Calculated properties

tetragonal RePt₂Ni (space group P4/mmm)
functional: DFT (PBEsol)
cell volume per atom: 13.8 Å^3/atom

CdO (space group F-43m), +1% biaxial strain in the (110) plane
functional: DFT (PBE)
cell volume per atom: 17.2 Å^3/atom
experiment: unstrained CdO (Fm-3m): volume = 12.94 Å³/atom (diffraction)

cubic K₄Cu₃NiF₁₂ (space group Im-3m)
functional: PBE+U
total magnetic moment per atom: 0.05 μB/atom

orthorhombic RuTaO₄ (space group Cmmm)
functional: DFT (PBE)
density ρ: 8.304 g/cm³
mean NN distance: 2.011 Å
a-axis lattice constant: 6.682 Å
cell parameter along the b axis: 6.734 Å
lattice parameter c: 3.075 Å
mean Ru-site bond distance (CN = 6): 2.049 Å

rhombohedral Li₃BiS₃ (space group R3c), at 10 GPa
functional: DFT (PBEsol)
theoretical smallest direct gap: 2.292 eV

trigonal Au₂BiScO₄ (space group P-3m1), biaxially strained by +0.75% in the (0001) plane
functional: DFT (PBEsol)
cell volume per atom: 15.7 Å^3/atom

HfZrPdAl (space group F-43m)
functional: PET-OMat-S (machine-learned potential)
ΔH_f: -0.21 eV atom⁻¹

hexagonal VCoGe (space group P6₃/mmc)
functional: DFT (PBEsol)
density of states within about 0.2 eV of the Fermi energy: 1.020 states/eV per atom

orthorhombic GeSi₂O₆ (space group C222)
functional: HSEsol
theoretical electronic band gap: 6.14 eV

orthorhombic ordered Si₀.₅Sn₀.₅ (space group Pmma)
functional: DFT (PBEsol)
compression modulus: 60 GPa

cubic YZn (space group Pm-3m), in the YCu lattice
functional: PET-OMat-S (machine-learned potential)
polycrystalline longitudinal sound velocity: 4.642 km/s
transverse acoustic velocity v_T in polycrystalline form: 2.503 km/s
elastic Debye temperature θ_D: 301.9 K
experiment: unstrained YZn (Pm-3m): Debye temperature = 306.8 K (single crystal, from elastic constants, single-crystal elastic constants)

trigonal Co₂Ni₂Cu₄Al₇ (space group P3m1)
functional: DFT (PBE)
density of states within about 0.4 eV of the Fermi energy: 0.702 states/eV per atom
near-E_F spin polarization: -51.04 %
largest on-site spin moment: 1.500 μB

cubic K₂TaNbO₆ (space group Fm-3m)
functional: DFT (PBEsol)
cell volume per atom: 12.6 Å^3/atom

tetragonal Ta₂CN (space group P4/mmm)
functional: revPBE
density of states within about 0.2 eV of the Fermi energy: 0.363 states/eV per atom
⟨v_F⟩: 9.670 10⁵ m/s

rock-salt BaTe, uniaxial strain ∥ [001]: +2.4%, transverse dimensions constant
functional: GW (G0W0 from PBE)
theoretical smallest direct gap: 3.069 eV

HfTi3O8 (space group Cm), -1.5% biaxial strain in the (100) plane
functional: DFT (PBE)
remark: doubtful
effective mass of electrons: 2.26 mₑ